DFT results

When CaMgSi2O6 (C2/c) is measured, a = 9.747, b = 8.932, c = 5.249 Å (powder XRD, on the paper's own axes). Within DFT-r2SCAN, diopside (CaMgSi2O6) in #15 is found to have a lattice constant a of 9.759 Å, a lattice constant b of 8.907 Å, a lattice constant c of 5.260 Å and a cell angle β of 105.99 degrees.

Experiment gives TaCl4 (C2/m) a formation enthalpy of -705 kJ/mol (monoclinic, 298 K). Within RPBE, TaCl4 in C2/m is found to have a formation energy of -1.3 eV/atom.